## tetraphosphorus pentasulfide [P2_1]
r²SCAN+rVV10 results
B_0: 12 GPa

## tungsten hemiboride [Fddd]
r²SCAN results
B_0: 347 GPa

## Bi1 O4 Ru1 [Pna2_1]
r²SCAN results
B_0: 102 GPa

## Ga2 Si1 Ta2 Zr3 [Cmcm]
r²SCAN results
B_0: 151 GPa

## ordered Ta0.6Nb0.4Ir3 [R-3m]
r²SCAN results
B_0: 345 GPa

## Be1 Fe6 Ga1 [P4/mmm]
PBEsol results
B_0: 173 GPa

## defect chalcopyrite cadmium selenogallate
r²SCAN+rVV10 results
B_0: 41 GPa
experiment: bulk modulus = 41.5 GPa (experimental value quoted from Grzechnik et al.)

## C1 Fe1 Th1 [P4_2/mmc]
PBEsol results
B_0: 153 GPa

## Cu1 Nb2 Te4 [Pm]
r²SCAN results
B_0: 61 GPa

## barium fluorozirconate [Fm-3m]
r²SCAN results
B_0: 43 GPa

## Hf1 O4 W1 [P-1]
r²SCAN+U results
B_0: 112 GPa

## B2 Fe1 O6 V1 [R-3]
r²SCAN+U results
B_0: 200 GPa